Computed values

- In3GaAl2N6 (P3m1): hybrid DFT (HSE06) volume per atom 13.0 Å3/atom
- orthorhombic Al3GaC2O2 (Fmm2), uniaxial strain ∥ [010]: -1.6%: SCAN+rVV10 strain energy per atom 2.120 meV/atom, uniaxial stress (+ tensile, − compressive) -3.792 GPa
- trigonal AlInW2O8 (P-3m1): DFT (PBEsol) (remark: doubtful) hole effective mass (harmonic mean over directions) 2.889 mₑ
- monoclinic Sr2InBiO6 (C2/m): r²SCAN+D3(BJ) electron effective mass m* 0.40 mₑ
- tetragonal HgCaC4N4S4 (I-4): optB88-vdW minimum optical phonon frequency ω_min at the Γ point (imaginary modes negative) -73.83 cm^-1
- trigonal Sc2InAl3N6 (P-3m1), +1.6% biaxial strain parallel to (0001): GAM volume per atom 10.6 Å3/atom
- B20 RuGe, uniaxial strain ∥ [111]: +2%: DFT (r2SCAN) volume per atom 14.5 Å3/atom
- monoclinic Mg3Hf5ZrN3 (Cm): DFT (PBEsol) ρ_calc 8.944 g/cm^3, average nearest-neighbor distance 2.455 Å, unit-cell parameter a 5.556 Å, b-axis length 9.633 Å, length of lattice vector c 7.849 Å, cell angle beta (conventional cell) 103.8 degrees
- tetragonal In2Ga2BAs5 (I-4m2): hybrid DFT (HSE06) computed direct gap Eg,dir 0.559 eV
- cubic Bi2Ir (Fm-3m): DFT (r2SCAN) bulk modulus 109 GPa
- PbRuTeO6 (P312), at 2.5 GPa: DFT (r2SCAN) minimum optical phonon frequency ω_min at the Γ point (imaginary modes negative) 82.06 cm^-1
- Al6P5As (C222): BEEF-vdW computed direct gap Eg,dir 1.790 eV
- tetragonal TiNbN (P4/nmm): DFT (r2SCAN) minimum optical phonon frequency ω_min at the Γ point (imaginary modes negative) 126.0 cm^-1
- kesterite Ag2ZnSiSe4: DFT (PBEsol) hole effective mass (harmonic mean over directions) 0.278 mₑ, VRH shear modulus G 17.46 GPa, Hill-averaged Young's modulus 47.86 GPa, elastic stiffness coefficient c11 81.12 GPa, elastic stiffness coefficient c12 55.16 GPa
- In4Al2AsSb5 (P3m1), -1% biaxial strain in the (0001) plane: DFT (r2SCAN) minimum optical phonon frequency ω_min at the Γ point (imaginary modes negative) 25.42 cm^-1
- tetragonal Cs2Mg2PAs (P4mm): DFT-LDA electron effective mass m* 0.15 mₑ
- tetragonal Ir4PdPt3 (I4/mmm): DFT (PBEsol) N(E) within ~0.2 eV of EF 1.353 states/eV per atom, VRH shear modulus G 143.7 GPa, Hill-averaged Young's modulus 375.8 GPa, elastic stiffness coefficient c11 500.7 GPa, elastic stiffness coefficient c12 214.6 GPa, elastic stiffness coefficient c13 260.9 GPa
- ZrTiSe4 (P2/m), +1.5% biaxial strain in the (100) plane: rVV10 (remark: without LO-TO splitting) highest-frequency Γ mode without LO–TO splitting 256 cm^-1
- zinc-blende InN, at 7.5 gigapascals: PET-OMat-S (machine-learned potential) (remark: without LO-TO splitting) highest-frequency Γ mode without LO–TO splitting 473 cm^-1 [expt.: InN (F-43m): highest zone-centre phonon 457 cm⁻¹ (film, Raman scattering)]
- rock-salt HfN (Fm-3m): MACE-MPA-0 (machine-learned potential) max. Γ phonon freq. (computed cell) 448.4 cm^-1
- triclinic CuAuCdGeS3Te (P1), at 1 gigapascals: DFT (r2SCAN) volume per atom 22.7 Å3/atom
- rhombohedral Nb3MoS8 (R3m), +3% biaxial strain parallel to (0001): r²SCAN+D3(BJ) N(E) within ~0.4 eV of EF 0.651 states/eV per atom, strain energy per atom 26.33 meV/atom, mean in-plane stress σ∥ (positive = tensile) 6.981 GPa
- rhombohedral RbIBr2 (R-3m): DFT (PBEsol) formation enthalpy -1.12 eV atom⁻¹
- LiScIrAs (F-43m): MS2 computed VBM–CBM gap 0.00 eV